First-principles data

Calculations on the (010) surface of monoclinic Ti2WCu4Al (space group P2_1/m, No. 11) (8.3 Å thick layer) with HSE06 (remark: doubtful: it includes the strain energy of another functional's geometry) yield a surface energy of 1.99 J/m².

With HISS, we obtain for the (010) surface of monoclinic KAsF6 (space group C2/m, No. 12) (11.5 Å thick layer) an electron affinity of 2.61 eV.

With r2SCAN, we obtain for the (001) surface of tetragonal HfTaAg (space group P4/nmm, No. 129) (9.6 Å thick layer) a mean distance to the nearest neighbour of 2.878 Å, a distance between the film's outermost nuclei of 7.991 Å and a shortest distance between two atoms of 2.828 Å.

With vdW-DF2, we obtain for monoclinic Sc2Hf3NbN6 (space group C2/m, No. 12) a density of states within about 0.4 eV of the Fermi level of 0.266 states/eV per atom.

With PBEsol, we obtain for O substituting for N (next to 3 Hf and 3 V) in HfV3Ga2N2 (space group P3m1) (1 in 8) a substitution energy of -0.68 eV.

Calculations on monoclinic Pb2CdSnTe4 (space group P2/m, No. 10) with PBEsol yield a formation energy of -0.32 eV per atom.

With r2SCAN+SOC, we obtain for a neutral rhodium-site vacancy (site 2 of 3) in tetragonal Ca2Rh4InSb3 (space group P-4m2, No. 115) (30-atom simulation cell, with respect to the elemental phases) (remark: doubtful: it includes the strain energy of another functional's geometry) a formation energy of 1.11 eV.

With B3LYP, we obtain for beta-BiNbO4 a calculated widest gap near the Fermi level of 4.357 eV and a calculated gap between filled and empty levels of 4.357 eV. As measured, it has an optical gap of 3.36 eV (at an unstated temperature, by diffuse reflectance, on a polycrystal).

Calculations on a neutral gallium-site vacancy (site 1 of 2) in rhombohedral Ga2AlB2As5 (space group R3m, No. 160) (supercell size: 30 atoms) with HSE06 yield a calculated gap between filled and empty levels of 0.000 eV.

Calculations on a neutral magnesium self-interstitial in tetragonal Mg2Cd3HgTe6 (space group P-4m2, No. 115) (supercell size: 24 atoms) with MGGAC yield a calculated widest gap near the Fermi level of 0.397 eV and a calculated gap between filled and empty levels of 0.397 eV.

Calculations on an indium-for-silicon substitution in tetragonal SrPd2GaSi (space group P4/nmm, No. 129) (1-in-8 replacement) with rev-vdW-DF2 (remark: doubtful: it includes the strain energy of another functional's geometry) yield a substitution energy of 0.24 eV.

With PET-OMAD-S (machine-learned potential), we obtain for the (010) surface of monoclinic La2PtSn2 (space group C2/m, No. 12) (7.0 Å thick layer) a surface energy of 1.03 J/m².

With TM, we obtain for a gold-for-copper substitution (next to 4 Ag and 8 Al) in orthorhombic AgCu3Al12 (space group Fmmm, No. 69) (1-in-6 replacement) (remark: doubtful: it includes the strain energy of another functional's geometry) a substitution energy of -0.24 eV.

With PBEsol, we obtain for Hf substituting for V in VRu2Zn (space group P4/mmm) (25% Hf) a density of states within about 0.4 eV of the Fermi level of 0.772 states/eV per atom.

With PBEsol, we obtain for the (100) surface of BaZnAl3 (space group I-4m2) (13.4 Å film) a work function of 3.56 eV.

With vdW-DF-cx, we obtain for rhombohedral Ba3MgLa3Se8 (space group R-3m, No. 166) a density of states within about 0.4 eV of the Fermi level of 0.252 states/eV per atom.

With HSE12s, we obtain for the (10-10) surface of NiAs-type NbS (space group P63/mmc) (14.1 Å film) a calculated band gap of 0.00 eV.

With r2SCAN+rVV10+SOC, we obtain for a neutral Cu-on-Rh antisite in Rh2CuAl8 (space group C2/m) (33-atom cell) a density of states within about 0.4 eV of the Fermi level of 0.253 states/eV per atom.

With PBEsol, we obtain for the (0001) surface of SnGe (space group P63/mmc) (7.1 Å film, hydrogen-capped) an electron affinity of 4.47 eV.

With PBEsol, we obtain for a (110)-oriented film of AuAg6Zn2 (~11 Å thick, indexed on the ordered crystal's axes, outermost Ag replaced by In) a mean distance to the nearest neighbour of 2.637 Å, a height between the outermost atoms of 11.20 Å and a distance from a replaced site to the nearest atom of the rest of the film of 2.707 Å.

With HSE06, we obtain for the (010) surface of monoclinic ordered Mg0.5Hg0.5S (space group Cm, No. 8) (10.3 Å thick layer) a surface energy of 0.40 J/m².

With r2SCAN, we obtain for a neutral antimony-site vacancy in orthorhombic K4Ag2SbBi (space group Amm2, No. 38) (32-atom simulation cell, with respect to the elemental phases) (remark: doubtful) a formation energy of 3.10 eV.

With PET-OMat-S (machine-learned potential), we obtain for orthorhombic Cu2SnSSe2 (space group Cmc2_1, No. 36) a formation energy of -0.28 eV per atom.

Calculations on a zirconium-for-molybdenum substitution in 2H-MoSe2 (1-in-8 replacement) with MS0 (remark: doubtful: it includes the strain energy of another functional's geometry) yield a substitution energy of -0.58 eV.